Pb6Sb6S17 (P21212): calculated and measured properties

### Volume
| source | value | notes |
|---|---|---|
| r2SCAN meta-GGA | 25.37 Å³/atom | calculated |
| measured | 24.61 Å³/atom | diffraction |